optB88-vdW run on Ta3NbV2C6 (space group P4mm) finished: mean atomic volume = 10.7 Å³/atom
Stillinger-Weber (force field) run on 15R-ZnS (space group R3m), +4.5% biaxial strain in the (0001) plane finished: mean atomic volume = 20.6 Å³/atom; vs experimental value: unstrained ZnS (15-layer polytype, R3m): volume = 19.85 Å³/atom (diffraction)
BLYP run on WC-type molybdenum phosphide finished: mean atomic volume = 15.3 Å³/atom; vs experimental value: volume = 14.35 Å³/atom (diffraction)
DFT-PBEsol run on NaMgAsO4 (space group I-4) finished: mean atomic volume = 15.3 Å³/atom
PET-MAD-S 1.6 (machine-learned potential) run on ordered In₀.₂₅Ga₀.₅Al₀.₂₅Sb (space group R3m) finished: mean atomic volume = 30.6 Å³/atom
DFT-PBEsol run on InGa4N3As2 (space group R3m) finished: mean atomic volume = 16.3 Å³/atom
EAM (force field) run on Ta1 Ti5 (space group P1̄) finished: mean atomic volume = 17.9 Å³/atom
DFT (LDA) run on yttrium pyrosilicate (space group Fd3̄m) finished: mean atomic volume = 9.9 Å³/atom; vs experimental value: Y2Si2O7 (C2/m): volume = 12.91 Å³/atom (100 K, diffraction)